Q: What does MACE-MPA-0 (machine-learned potential) give for Ge₂La₂NbTi (P4̄m2) (+2% (001) biaxial strain, out-of-plane dimension fixed) (remark: without LO-TO splitting)?
A: The top zone-centre optical mode is 183 cm⁻¹.

Task: estimate the LDA result for AgCNS (P2₁/m).
Answer: calculated band-gap energy 1.78 eV
As measured, AgCNS (C2/c) has a band gap of 3.4 eV (powder, nanostructure, diffuse reflectance).

Q: What does vdW-DF-C09 give for HfZrSnSe6 (P312) (-1.5% biaxial strain in the (0001) plane) (remark: without LO-TO splitting)?
A: The top zone-centre optical mode is 241 cm⁻¹.

Q: What does rVV10 give for As₂SSn₂Te₄ (P3̄m1)?
A: The bulk modulus is 41 GPa.

Q: What does PBEsol give for Hg₂MgSnTe₄ (I4̄)?
A: The calculated band-gap energy is 0.39 eV.

Task: estimate the PBEsol result for CdHfSc₄ (P4/mmm).
Answer: average DOS within approximately ±0.2 eV of the Fermi level 1.443 states/eV per atom, Voigt–Reuss–Hill shear modulus 34.90 GPa, isotropic Young's modulus in the Voigt–Reuss–Hill (VRH) scheme 89.38 GPa, second-order elastic constant C11 115.5 GPa, second-order elastic constant C12 27.00 GPa and second-order elastic constant C13 57.91 GPa

Q: What does r2SCAN give for GaIn₃Li₄ (P4/mmm)?
A: The ρ_calc is 5.034 g cm⁻³, the average nearest-neighbor distance is 2.857 angstrom, the cell length a is 3.187 angstrom, the lattice constant c is 14.35 angstrom and the mean distance between the lithium site and the 12 closest atoms is 2.980 angstrom.

Q: What does PBEsol give for HgSr (Pm3̄m) (remark: without LO-TO splitting)?
A: The top zone-centre optical mode is 91 cm⁻¹.

Q: What does MS1 give for AuKSe₂Zn (Cmme)?
A: The V/N is 27.4 Å³/atom.

Task: estimate the PBEsol+DMFT result for NbSn₂ (I4/mcm).
Answer: largest long-lived d-shell local moment in the paramagnetic state 0.157 μ_B, max. d-shell μ_inst 1.748 μ_B and quasiparticle mass enhancement factor m*/m_b 1.101

Task: estimate the PET-MAD-S 1.6 (machine-learned potential) result for Pb8SSe3Te4 (R-3m).
Answer: lowest zone-centre optic mode frequency (negative when imaginary) -31.78 cm⁻¹

Q: What does evGW0@r²SCAN give for BiTe₂Tl (R3m)?
A: The calculated lowest direct band-gap energy E_dir is 1.037 eV.

Q: What does Stillinger-Weber (force field) give for HgTe₅Zn₄ (I4̄m2)?
A: The V/N is 29.4 Å³/atom.

Q: What does r2SCAN give for CdMgS₂ (P3m1) (uniaxially strained by -3% along [11̄00])?
A: The lowest zone-centre optic mode frequency (negative when imaginary) is 61.30 cm⁻¹.

Task: estimate the optPBE-vdW result for NbP₂Ta (Pmm2) (under biaxial strain of -0.75% in the (010) plane).
Answer: V/N 16.0 Å³/atom

Q: What does r²SCAN+rVV10 give for Co4Al3Si (Im-3m)?
A: The V/N is 11.0 Å³/atom.